First-principles data

| Compound | Symmetry | Case | Method | Volume [Å³ per atom] | expt. |
|---|---|---|---|---|---|
| Tc6VC | R-3, no. 148 | - | r2SCAN | 13.2 | - |
| ThP | P6_3/mmc, no. 194 | NSP calculation | r2SCAN | 26.1 | ThP (Fm-3m): volume = 24.80 Å³/atom (diffraction) |
| YOF | P-4, no. 81 | - | r2SCAN | 13.5 | YOF (R-3m): volume = 13.10 Å³/atom (diffraction) |
| Ti5Cr4SiO18 | P-1, no. 2 | - | r2SCAN+U | 10.0 | - |
| BiAgS2 | R-3m, no. 166 | - | r2SCAN | 22.2 | BiAgS2 (P-3m1): volume = 22.79 Å³/atom (diffraction) |
| Nb4Ca2SrNaO12 | Pm, no. 6 | - | r2SCAN | 12.4 | - |
| RuB4 | P42/nmc | - | HSE06 | 7.7 | - |
| InNb3Zr2 | P4/mmm, no. 123 | - | r2SCAN | 20.3 | - |
| RuRe5B2 | Amm2, no. 38 | - | PBEsol | 12.1 | - |
| Sr3BaCs4As4O12 | P3, no. 143 | - | r2SCAN | 21.2 | - |
| SnSrN2 | R-3m, no. 166 | - | r2SCAN+rVV10 | 14.3 | - |
| Sn2Au2Sr | I4/mmm, no. 139 | - | r2SCAN | 25.6 | - |
| NaFeAlH6 | P312 | - | r2SCAN+rVV10 | 8.7 | - |
| CuLi2 | P6/mmm, no. 191 | - | r2SCAN | 13.6 | - |
| InCd2Au3 | P2/c, no. 13 | - | r2SCAN | 19.1 | - |
| Cd4Sb3As | P2_1, no. 4 | - | r2SCAN+rVV10 | 27.4 | - |
| Fe2BaOS2 | Pmmn, no. 59 | - | r2SCAN | 20.3 | - |
| Ga2ZnNi3 | P-3m1, no. 164 | - | r2SCAN | 11.8 | - |
| Ti2Sc6O13 | Cm, no. 8 | - | r2SCAN | 12.7 | - |
| Li4O3 | P-6m2, no. 187 | - | r2SCAN | 8.0 | - |
| TaSc2RbO6 | R-3, no. 148 | - | PBE0 | 17.3 | - |
| WO3 | P6_3cm, no. 185 | - | HSE06 | 15.0 | WO3 (P21/c): volume = 13.24 Å³/atom (diffraction) |
| SnTe3O8 | Ia-3 | - | HSE06+D3 | 14.0 | volume = 14.42 Å³/atom (diffraction) |
| Ge3SiO8 | Immm, no. 71 | - | r2SCAN | 8.9 | - |
| Cs2HgSnTe4 | Fddd | - | r2SCAN+rVV10 | 41.9 | - |
| BeSiAs2 | Pmc2_1, no. 26 | - | r2SCAN | 18.9 | - |
| Au2ZnSiTe4 | I-4, no. 82 | - | r2SCAN | 29.0 | - |
| Y3AgCuAuTe6 | P3 | - | r2SCAN | 30.3 | - |
| IrRhLa2O6 | C2/m, no. 12 | - | r2SCAN | 12.4 | - |
| TiSb | P6_3/mmc, no. 194 | - | r2SCAN | 21.8 | - |
| Al7O23P5 | P1, no. 1 | - | r2SCAN | 13.6 | - |
| ZnBe6Cu6 | I4/mmm, no. 139 | - | r2SCAN | 9.9 | - |